Simulation summary

With SCAN+rVV10, we obtain for YAgSe2 (#156) an energy of formation of -1.4 eV per atom.
Calculations on Sn2Ta3SbO12 (P1) with r2SCAN yield a calculated band gap of 2.2 eV.
Calculations on ω-Ti with EAM (force field) (remark: without LO-TO splitting) yield a top optical phonon of 285 cm⁻¹.
With PBEsol, we obtain for PbOsF6 (#148) a lowest optical phonon at the zone centre (negative if imaginary) of 82.33 cm⁻¹.
With PET-OMat-S (machine-learned potential), we obtain for ordered Ba0.5Ca0.5Si2 (#119) a bulk modulus of 56 GPa.
With HISS, we obtain for RbLiZnS2 (#15) a calculated smallest direct gap of 4.320 eV.
Calculations on ordered CdSe0.5Te0.5 (#156) with GW (G0W0@r²SCAN) yield a calculated smallest direct gap of 1.143 eV.
Calculations on PbSn4Se5 (#166) with PBEsol yield a bulk modulus of 55 GPa.
Calculations on Cs2SrMgBi2 (#115) with AM05 yield a lowest optical phonon at the zone centre (negative if imaginary) of 40.09 cm⁻¹.
Calculations on SrZrSeO6 (#149) with PBEsol yield a static permittivity of 14.
With TM, we obtain for Al3InSe4 (Pm-3m) (-0.8% uniaxial strain along [110]) (remark: doubtful) a density of states within about 0.2 eV of the Fermi level of 0.470 states/eV per atom.
With r2SCAN, we obtain for LaCuO3 (#167) (uniaxial [0001] strain of -2.4%) a mean transverse strain of 0.801 %.
With HISS, we obtain for VTiCN (#160) (at 5 GPa) a density of states within about 0.2 eV of the Fermi level of 0.276 states/eV per atom and a mean Fermi velocity of 6.147 10⁵ m/s.
With LDA, we obtain for V6PtCd (#200) a calculated band gap of 0.0 eV.
With PBEsol, we obtain for W2Cu3Zn (P4/mmm) (on the lattice of W2Ir3Zn) a resistivity from phonons at 300 K (in the basal plane) of 13.80 μΩ cm, a resistivity from phonons at 300 K (along c) of 39.33 μΩ cm, an electron-phonon coupling constant λ of 0.487 and an electrons' mean free path at 300 K of 7.622 nm.
With r2SCAN, we obtain for CaNi4O8 (R-3m) (+1.5% biaxial strain in the (0001) plane) a lowest optical phonon at the zone centre (negative if imaginary) of 145.6 cm⁻¹.
With r2SCAN, we obtain for Nb2Si3C5 (#156) a calculated band gap of 0.0 eV.
Calculations on InGa2Al3As6 (P3m1) with HISS+SOC yield a volume of 23 Å³ per atom.
With r2SCAN, we obtain for InGa3P3Sb (#156) (under biaxial strain of +0.8% in the (11-20) plane) an energy relative to the unstrained cell of 1.265 meV/atom and a mean in-plane stress, positive in tension of 1.109 GPa.
With MACE-MPA-0 (machine-learned potential), we obtain for Li3TaO4 (#12) (biaxially strained by +2% in the (001) plane, cell otherwise fixed) an energy relative to the unstrained cell of 5.626 meV/atom and a mean in-plane stress, positive in tension of 4.415 GPa.
Calculations on BN (F-43m) (+0.5% biaxial strain in the (111) plane) with r2SCAN yield a lowest optical phonon at the zone centre (negative if imaginary) of 1024 cm⁻¹, a mean lattice thermal conductivity at 300 K of 781.7 W/(m K), a lattice thermal conductivity across the c axis at 300 K of 774.0 W/(m K), a lattice thermal conductivity along the c axis at 300 K of 797.3 W/(m K) and a mean lattice thermal conductivity at 300 K with a single isotope of each element of 1730 W/(m K). In experiments on unstrained BN (cubic, F-43m), the thermal conductivity is 6 W/(cm K) (300 K) and the thermal conductivity is 6 W/(cm K) (polycrystal).
With r2SCAN, we obtain for RbFeF6 (#166) (at the lattice parameters of RbRuF6) (remark: without LO-TO splitting) a top optical phonon of 677 cm⁻¹.
With PET-OMat-S (machine-learned potential), we obtain for CaZnGe (#63) a volume of 22 Å³ per atom.
With PBEsol, we obtain for ordered Mg0.5Zn0.5O (#186) (at 3 GPa) a calculated band gap of 1.7 eV. In the lab, Mg0.5Zn0.5O (alloy, P63mc) shows a band gap of 4.5 eV (film).